DFT results

compound	space group	system	method	remark	result	measured
Hf4S7Se	P3m1, no. 156	-	r2SCAN+D3(BJ)	-	theoretical VBM–CBM gap 0.9 eV	-
In2AuSb3	Cm, no. 8	ordered variant in P1	PET-OMat-S (machine-learned potential)	-	formation energy 0.0 eV/atom	-
TaNiAl2	I-4m2, no. 119	uniaxial strain ∥ [110]: +3%	rSCAN	-	average DOS within approximately ±0.2 eV of the Fermi level 0.719 states/eV per atom; average Fermi velocity 3.258 10⁵ m/s	-
Ga4Al2SbPAs4	C2, no. 5	(001) biaxial strain, ε = +1%	PBEsol	-	volume per atom 23 Å³/atom	-
HfTi3Si2Ge2	Pmm2, no. 25	-	BLYP	-	formation energy -0.3 eV/atom	-
Ga3AlO6	Cm, no. 8	(001) biaxial strain, ε = -0.5%	SevenNet-l3i5 (machine-learned potential)	-	volume per atom 10 Å³/atom	-
Gd2Cr3Co14	R-3m, no. 166	-	PBE+U	-	lattice constant a 8.326 Å; unit-cell edge length c 12.05 Å	-
L10 PtZn	P4/mmm	-	revPBE	-	average DOS within approximately ±0.2 eV of the Fermi level 0.222 states/eV per atom; average Fermi velocity 11.10 10⁵ m/s	-
LiGaHf2O6	Pmm2, no. 25	-	PBEsol	-	volume per atom 13 Å³/atom	-
Ba3AlAs3	Cmce	+4.5% biaxial strain in the (001) plane, other dimensions held	PBEsol	-	hole conductivity effective mass (directional harmonic mean) 1.114 m₀; mean in-plane stress σ∥ (positive = tensile) 3.336 GPa	-
TiMoN2	P-6m2, no. 187	external pressure of 9 GPa	r²SCAN	-	theoretical VBM–CBM gap 0.0 eV	-
Sc2Ge2S5	P-3m1	-	PBE	-	hole conductivity effective mass (directional harmonic mean) 0.530 m₀	-
PdPtSi	P-62m, no. 189	-	PBE	-	formation energy -0.7 eV/atom	-
WMo3N2	C2/m, no. 12	(010) biaxial strain, ε = -2%	LDA	-	volume per atom 11 Å³/atom	-
Ti4Co7Ge6	Im-3m, no. 229	external pressure of 6 GPa	MACE-MPA-0 (machine-learned potential)	-	volume per atom 13 Å³/atom	-
ZrSiC2	P6_3mc, no. 186	(0001) biaxial strain, ε = -2.4%	PBEsol	-	hole conductivity effective mass (directional harmonic mean) 0.587 m₀; E_strain 17.03 meV/atom; mean in-plane stress σ∥ (positive = tensile) -8.770 GPa	-
Ca2CdCuS4	P4/mmm, no. 123	-	LDA	-	average DOS within approximately ±0.2 eV of the Fermi level 0.298 states/eV per atom	-
Sc2S2Se	I-4m2	at 1.5 GPa	PBE0	-	theoretical smallest valence-to-conduction band gap at the same k-point 2.009 eV	-
rock-salt NbN	-	-	PET-OMat-S (machine-learned potential)	-	volume per atom 11 Å³/atom	volume = 10.57 Å³/atom (diffraction)
HfMn6Ge6	P6/mmm, no. 191	-	PBE	-	average DOS within approximately ±0.4 eV of the Fermi level 0.561 states/eV per atom; spin polarisation near the Fermi level 7.46 %; largest single-site spin moment (m_max) 1.956 μ_B	-
SnSi5C2Ge4	Pm, no. 6	-	PBEsol	-	formation energy 0.2 eV/atom	-
CoGe	Pm-3m, no. 221	-	PBEsol	without LO-TO splitting	highest phonon wavenumber at q = 0 (without LO–TO splitting) 180 cm^-1	-
C3Si5	P3m1, no. 156	-	PET-MAD-S 1.6 (machine-learned potential)	-	volume per atom 12 Å³/atom	-
Si2N2O	Cmc2_1, no. 36	uniaxial strain ∥ [010]: +2.4%	PBE	-	lowest optical-branch frequency at the BZ center (negative for an imaginary mode) 166.1 cm^-1; orientationally averaged electronic relative permittivity εr,∞ 3.362; static refractive index n(0) averaged over directions 1.833	unstrained Si2N2O (sinoite, Cmc21): refractive index = 1.855 (at 589 nm, greatest principal value)
Sr2MnFeO6	P4/mmm, no. 123	-	SevenNet-l3i5 (machine-learned potential)	without LO-TO splitting	highest phonon wavenumber at q = 0 (without LO–TO splitting) 476 cm^-1	-
VOSe	Cmmm, no. 65	-	PBE	-	formation energy -1.5 eV/atom	-
Cu2O	Pn-3m, no. 224	under biaxial strain of +2.4% in the (001) plane, other dimensions fixed	PET-OMAD-S (machine-learned potential)	-	E_strain 10.50 meV/atom; mean in-plane stress σ∥ (positive = tensile) 5.271 GPa	-
Zr3Se5S	-	2D sheet, keeping the Sn3Se5S lattice	PBE	-	hole conductivity effective mass (directional harmonic mean) 0.204 m₀	-
Mg3Y2As4	P-43m, no. 215	(001) biaxial strain, ε = +1.5%	LDA	-	electron effective mass m* 0.40 m₀	-
Ba2TiSnO6	P4mm, no. 99	uniaxial strain ∥ [110]: +3%	PBEsol	-	lattice constant a 5.783 Å; unit-cell edge length c 4.099 Å; calculated density 6.512 g/cm³; mean NN distance 2.138 Å; minimum first-shell coordination distance d_min of O 1.818 Å; maximum first-shell bond length around oxygen 2.136 Å	-
Ga7P2As5	R3m, no. 160	-	LDA	-	electron effective mass m* 0.04 m₀	-
Sc2InGaO6	P-3m1, no. 164	-	PBEsol	-	lattice constant a 3.360 Å; unit-cell edge length c 12.38 Å; calculated density 5.082 g/cm³; mean NN distance 2.057 Å; minimum first-shell coordination distance d_min of O 1.940 Å; maximum first-shell bond length around oxygen 2.210 Å	-